Calculated properties

With HSE06, we obtain for CaPdAlSi2 [I-4m2] a mean density of states in a window of roughly ±0.2 eV centred on E_F of 0.176 states/eV per atom.
With HSE06, we obtain for Ga12Ru3Fe [Amm2, #38] (+1.2% (001) biaxial strain) a theoretical minimum direct band gap of 1.267 eV, a ΔE vs. the undeformed cell of 3.659 meV/atom and a mean in-plane normal stress in the tension-positive convention of 2.828 GPa.
With HSE06, we obtain for HgMgO2 [R-3m, #166] (-1% axial strain in the [1-100] direction) a ⟨ε_⊥⟩ of 0.194 %.
Calculations on Al3CuNbTi [R3m, #160] with PBEsol (remark: without LO-TO splitting) yield a highest Γ-point phonon frequency of 544 cm^-1.
Calculations on Ca4N2ClI [P-6m2, #187] (4 GPa) with HSE06 yield an average volume per atom of 19.7 A^3/atom.
With r2SCAN, we obtain for WSSe [P3m1, #156] a theoretical minimum direct band gap of 1.300 eV. When WSSe (alloy, P63/mmc) is measured, the optical gap is 1.77 eV (1 layer, micro-photoluminescence peak).
Calculations on Tl2MgSiSe4 [I-42m, #121] (+2% (001) biaxial strain) with PBEsol yield a theoretical band gap of 0.51 eV.
Calculations on AlGaBAs3 [P3m1, #156] (+3% (0001) biaxial strain) with PBEsol yield a ΔE vs. the undeformed cell of 17.74 meV/atom and a mean in-plane normal stress in the tension-positive convention of 4.615 GPa.
Calculations on Rb3Bi3Te2SSe3 [Cm] (on the lattice of K3Bi3Te2SSe3) with HSE06 yield a theoretical band gap of 1.61 eV.
Calculations on Cu2SrSe2 [P-3m1, #164] with PBEsol yield a formation energy from the elements of -0.84 eV/atom.
Calculations on SnCuAsTe [R3m, #160] with HSE06 yield a theoretical band gap of 0.00 eV.
Calculations on VTaLa2O8 [I-4m2, #119] with PET-OMAD-S (machine-learned potential) yield a bulk modulus of 117 GPa.